Computed values

| crystal | symmetry | case | method | remark | result | experimental value |
|---|---|---|---|---|---|---|
| MgGeO3 | C2/c | - | PW91 | doubtful: it includes the strain energy of another functional's geometry | ΔEf -2.14 eV/atom | MgGeO3 (phase not stated): formation enthalpy = -1208.3 kJ/mol (298 K) |
| tetragonal intermetallic FeIr2Ni | P4/mmm | - | GGA-PBE | - | N(E) within ~0.2 eV of EF 1.192 states/eV per atom; average electron speed at the Fermi level 3.118 10⁵ m/s; maximum site-projected spin moment 2.751 μB | - |
| PbMg5S3Se3 | Cm | at 8 GPa | GGA-PBEsol | - | electron effective mass m* 1.00 m_e | - |
| anatase titanium dioxide | I4_1/amd | under +4.5% shear between [100] and [001] | GGA-PBEsol | without LO-TO splitting | maximum zone-center phonon frequency (no LO-TO splitting) 626 1/cm | unstrained TiO2 (anatase, I41/amd): highest zone-centre phonon = 639 cm⁻¹ (powder, Raman) |